DFT results

DFT (PBEsol) predicts that a (110)-oriented ordered Sc0.6Ga0.4N surface (space group I4/mmm) (6.6 Å slab) has a calculated band gap of 0.80 eV. HSE06+D3(BJ)-ATM gives ordered GaTe0.75S0.25 (space group P3m1) a calculated band gap of 0.91 eV. DFT (PBEsol) gives BaSrTiZrO6 (space group Pmmm) a calculated band gap of 2.26 eV. DFT-LDA gives the (110) surface of Pb2SSe (space group P4/mmm) (6.0 Å film) a calculated band gap of 1.29 eV. When bulk PbS0.5Se0.5 (alloy, Fm-3m) is measured, the band gap is 0.33 eV (300 K). DFT (PBEsol) predicts that the (0001) surface of alpha-quartz SiO2 (space group P3221) (9.1 Å film) has a calculated band gap of 3.72 eV. Experimentally, bulk SiO2 (quartz, P3121) has a band gap of 9.0 eV (approximate). SCAN predicts that the (0001) surface of alpha-quartz GeO2 (space group P3221) (5.7 Å film) has a calculated band gap of 2.53 eV. Measurements on bulk GeO2 (hexagonal, quartz type, P3121) find a band gap of 6.6 eV. DFT-LDA gives a (110)-oriented ordered In0.5Ga0.5 surface (space group Pm-3m) (10.0 Å slab) a calculated band gap of 0.00 eV. HSE06@PBE gives a (110)-oriented film of gallium antimonide (roughly 11 Å in thickness, outermost Sb sites occupied by P) a calculated band gap of 0.64 eV. DFT (PBEsol) predicts that a (11-20)-oriented PbSi3C4 surface (space group P3m1) (4.8 Å slab) has a calculated band gap of 0.00 eV. DFT-LDA predicts that a (11-20)-oriented AlBi2TiO6 surface (space group R-3) (8.3 Å slab) has a calculated band gap of 0.00 eV. HSE06+D3(BJ) predicts that ordered Si0.75Ge0.25O2 (space group P-4m2) has a calculated band gap of 6.55 eV. rVV10 gives a (100)-oriented lithium hafnate surface (space group C2/m) (14.0 Å slab) a calculated band gap of 4.21 eV. DFT (PBEsol) predicts that a (110)-oriented body-centered cubic gold surface (9.2 Å slab) has a calculated band gap of 0.00 eV. When bulk Au (Fm-3m) is measured, the band gap is 0 eV (a metal, no gap). hybrid DFT (HSE06) gives orthorhombic indium monosulfide (space group Pnnm) a calculated band gap of 1.62 eV. Measurements on it find a band gap of 1.9 eV (single crystal, 300 K, optical measurements). rSCAN predicts that Ga2AlIn3N6 (space group Cm) has a calculated band gap of 0.83 eV. PBE0@PBE gives a 2D sheet of ordered In0.5Ga0.5Se (space group P-3m1) (N = 2 layers) a calculated band gap of 2.35 eV.